InSe [Pnnm, orthorhombic], started as P21/c
functional: WC
remark: doubtful: it includes the strain energy of another functional's geometry
ΔEf: -0.47 eV per atom
measured: InSe (phase not stated): formation enthalpy = -28 kcal/mol (298 K)

C14 Mn2Nb, no spin
functional: GGA-PBEsol
electronic DOS in a window of about ±0.4 eV centered on the Fermi energy: 1.506 states/eV per atom

Bi2FeO6V [C2/c, monoclinic]
functional: PBE+U
max. atomic spin moment ms: 3.720 μB

FFeLi8O5 [P63, hexagonal]
functional: PBE+U
max. atomic spin moment ms: 4.170 μB

ordered Sn0.25Ge0.375Si0.375 [P3m1, trigonal]
functional: MACE-MPA-0 (machine-learned potential)
single-crystal elastic constant C44: 26.13 GPa

BInN2 [R-3m, rhombohedral]
functional: GGA-PBE
electron effective mass: 1.01 mₑ

GeN8PbSi4 [I-4, tetragonal]
functional: PET-OMat-S (machine-learned potential)
remark: without LO-TO splitting
maximum zone-center phonon frequency (no LO-TO splitting): 955 cm⁻¹

Rb4HCl3 [P4/mmm], -1.5% biaxial strain in the (100) plane, other dimensions held
functional: GGA-PBEsol
min. optical phonon freq. at Γ (imag. as negative): 26.59 cm⁻¹
⟨ε∞⟩: 2.535
directionally averaged long-wavelength refractive index: 1.592

CsCl-type AlSc, -0.5% biaxial strain in the (001) plane
functional: MACE-MPA-0 (machine-learned potential)
elastic strain energy: 0.354 meV per atom
average in-plane stress (tensile positive): -0.575 GPa

CdMoTa2 [Fm-3m, cubic]
functional: LDA
cell volume per atom: 17.0 Å3/atom

Zn3S2Se [Cm], -2.4% uniaxial strain along [100]
functional: Stillinger-Weber (force field)
cell volume per atom: 20.8 Å3/atom

ordered InP0.75As0.25 [Amm2, orthorhombic]
functional: r²SCAN
direction-averaged hole mass mh (harmonic mean): 0.146 mₑ

PbFCl-type ClLaO, +4.5% biaxial strain in the (100) plane
functional: HSE06@PBE
calculated direct band gap: 6.630 eV

Ag2MgGeS4 [Ama2]
functional: GGA-PBEsol
calculated density: 4.201 g/cc
average nearest-neighbor distance ⟨dNN⟩: 2.321 angstrom
lattice parameter a: 8.041 angstrom
lattice constant b: 7.971 angstrom
lattice parameter c: 10.88 angstrom

Ta2O5 [Cmmm], -1% biaxial strain in the (100) plane
functional: GGA-PBEsol
min. optical phonon freq. at Γ (imag. as negative): -76.62 cm⁻¹
⟨ε∞⟩: 5.450
directionally averaged long-wavelength refractive index: 2.334
measured: unstrained Ta2O5 (phase not stated): electronic permittivity = 4.84 (refractive index squared), refractive index = 2.24 (single crystal, at 514.5 nm)

ordered Ga0.5Al0.5As0.5Sb0.5 [P3m1, trigonal], +2% biaxial strain in the (0001) plane
functional: PBE+D3(BJ)
cell volume per atom: 26.5 Å3/atom

Sb2Te3 [Pnma, orthorhombic], +3% biaxial strain in the (100) plane
functional: r²SCAN0
calculated direct band gap: 1.624 eV

ordered Ge1.5Si1.5N4 [R3, rhombohedral], +1.2% biaxial strain in the (10-10) plane
functional: HSE06@PBE
calculated direct band gap: 4.204 eV

AuTe2V [P-3m1, trigonal]
functional: GGA-PBE
remark: not the ground state
ΔEf: -0.10 eV per atom

CdPb2Sn3Te6 [P4/mmm, tetragonal]
functional: GGA-PBEsol
cell volume per atom: 31.0 Å3/atom

ScCdInO4 [R3m], at 12 GPa
functional: PET-MAD-S 1.6 (machine-learned potential)
cell volume per atom: 12.8 Å3/atom

gamma-N4Si3
functional: SevenNet-l3i5+D3(BJ) (machine-learned potential)
VRH shear modulus G: 247.8 GPa
Young's modulus E in the Hill approximation: 606.5 GPa
single-crystal elastic constant C11: 582.4 GPa
single-crystal elastic constant C12: 258.4 GPa
single-crystal elastic constant C44: 329.4 GPa
measured: shear modulus = 247.5 GPa (cubic spinel (gamma), ceramic, Brillouin scattering), Young's modulus = 583.8 GPa (cubic spinel (gamma), ceramic, Brillouin scattering)

beta′-NbRu, +1% uniaxial strain along [110]
functional: SevenNet-0 (machine-learned potential)
cell volume per atom: 16.2 Å3/atom
measured: unstrained NbRu (P4/mmm): volume = 15.88 Å³/atom (diffraction)

MoSSe [P-6m2, hexagonal], +2% uniaxial strain along [11-20]
functional: rev-vdW-DF2
cell volume per atom: 19.3 Å3/atom